Computed values

| Crystal | Symmetry | Case | Theory | Result | experiment |
|---|---|---|---|---|---|
| Sb3InO4Se2 | Amm2 | at 8 GPa | DFT-PBEsol | cell volume per atom 15.2 Å³ per atom | - |
| Ca2RuNbO6 | I4/m | - | SCAN | DOS within ~0.2 eV of EF 0.247 states/eV per atom; spin polarization near the Fermi level -99.58 %; largest local magnetic moment (spin contribution) 0.798 Bohr magnetons | - |
| GaAl2Sb3 | P3m1 | - | revPBE+D3(BJ) | theoretical Eg (direct) 0.744 eV | - |
| TiSi2GeO8 | P-1 | - | DFT (r2SCAN) | E_f -2.71 eV per atom | - |
| antimony(III) telluride | - | 2D form, +1.5% biaxial strain in its plane | PBE+D3(BJ) | theoretical E_gap 0.62 eV | - |
| rock-salt lead(II) telluride | - | +0.5% uniaxial strain along [001] | GW (G₀W₀@PBE) | theoretical E_gap 1.16 eV | unstrained PbTe (rock salt, Fm-3m): band gap 0.19 eV (4 K, earlier experiment) |
| In2Ga3As2Sb3 | Cm | - | DFT-PBEsol | density ρ 5.598 g/cm3; avg. NN distance rNN 2.582 Å; a 14.21 Å; lattice constant b 4.307 Å; lattice parameter c 10.60 Å; lattice angle β of the conventional cell 119.2 deg | - |
| zirconium(IV) chloride | P2/c | +0.75% biaxial strain in the (010) plane | HSE06@PBE | theoretical Eg (direct) 5.215 eV | - |
| delafossite ScCuO2 | R-3m | - | HSE06+D3(BJ)-ATM | theoretical E_gap 3.59 eV | optical gap 3.88 eV (3-layer polytype, powder, UV-vis absorption spectra) |
| SnSi7C8 | Cm | -1.5% uniaxial strain along [001] | DFT-PBE | theoretical E_gap 1.58 eV | - |
| Pd2Ga | P-62m | - | DFT-PBEsol | cell volume per atom 14.4 Å³ per atom | Pd2Ga (Pnma): volume 14.43 Å³/atom (295 K, diffraction) |
| Mg2ZrTiO6 | P4/mmm | - | MACE-MPA-0 (machine-learned potential) | cell volume per atom 12.9 Å³ per atom | - |